PET-OMAD-S (machine-learned potential) run on orthorhombic Na₄Au₂SbAs (Amm2), biaxially strained by +0.75% in the (100) plane finished: volume = 23.9 Å³ per atom
DFT-PBEsol run on Hf3Sn (Fm-3m) finished: density = 13.08 g/cm³, mean distance to the nearest neighbour = 2.999 Å, lattice constant a = 6.926 Å, mean distance from the Hf site to its 8 nearest neighbours = 2.999 Å
PBE+U run on monoclinic MnSi₂O₅ (C2/c) finished: largest spin moment on one atom = 4.640 μB
PBE+U run on orthorhombic BiSbV₂O₈ (Imm2) finished: energy of formation = -2.06 eV per atom
DFT-PBEsol run on orthorhombic W₂MoSi₆ (C222), biaxially strained by +1.5% in the (001) plane finished: lowest optical phonon at the zone centre (negative if imaginary) = 153.5 cm⁻¹
DFT (r2SCAN) run on ferroelectric LN (R3c) finished: volume = 10.8 Å³ per atom [measured: volume = 10.61 Å³/atom (293 K, diffraction)]
DFT-PBEsol run on trigonal CrNiSe₂ (P3̄m1), at 5 gigapascals finished: density of states within about 0.2 eV of the Fermi level = 0.598 states/eV per atom, mean Fermi velocity = 3.384 10⁵ m/s, spin polarisation near the Fermi level = 53.33 %, largest spin moment on one atom = 2.603 μB
DFT (LDA) run on PbAs2S2Te2 (R-3m) finished: shear modulus (Hill average) = 30.57 GPa, Young's modulus (Hill average) = 76.45 GPa, elastic constant C11 = 111.5 GPa, elastic constant C12 = 27.80 GPa, elastic constant C13 = 34.19 GPa
DFT-PBEsol run on cubic Si₇C (P4̄3m), biaxially strained by -0.8% in the (111) plane finished: lattice constant a = 5.142 Å, density = 2.549 g/cm³, mean distance to the nearest neighbour = 2.111 Å, shortest distance from Si to its first shell of neighbours = 1.989 Å, longest distance from Si to its first shell of neighbours = 2.323 Å, strain normal to the (111) plane = 0.387 %
DFT (r2SCAN) run on monoclinic CoPt₂NiSi₄ (Pm) finished: density of states within about 0.2 eV of the Fermi level = 0.284 states/eV per atom
PET-OMAD-S (machine-learned potential) run on V2NbN3 (P-6), +1.5% biaxial strain in the (0001) plane finished: energy relative to the unstrained cell = 8.177 meV/atom, mean in-plane stress, positive in tension = 8.776 GPa
DFT-PBEsol run on cadmoselite (cadmium selenide), +2% uniaxial deformation along [0001], cell otherwise fixed finished: lowest optical phonon at the zone centre (negative if imaginary) = 35.57 cm⁻¹
PET-MAD-S 1.6 (machine-learned potential) run on monoclinic LiAg₃Cl₄ (C2/m), biaxially strained by +1.5% in the (001) plane finished: energy relative to the unstrained cell = 1.452 meV/atom, mean in-plane stress, positive in tension = 0.745 GPa
DFT-PBE run on Er3Fe2Ge3 (Cmcm) (remark: 4f levels left out) finished: computed gap between filled and empty bands at the mesh's k-points, which can be wider than the band gap (0 if under 0.1 eV) = 0.00 eV
PET-OMat-S (machine-learned potential) run on LiCo2S2O2 (Cm), +0.8% biaxial strain in the (001) plane finished: energy relative to the unstrained cell = 0.774 meV/atom, mean in-plane stress, positive in tension = 1.230 GPa
DFT (r2SCAN) run on Ta₄AlC₃ MAX phase, (0001)-plane biaxial strain: +2.4%, cell clamped out of plane finished: density of states within about 0.4 eV of the Fermi level = 0.302 states/eV per atom, mean in-plane stress, positive in tension = 13.44 GPa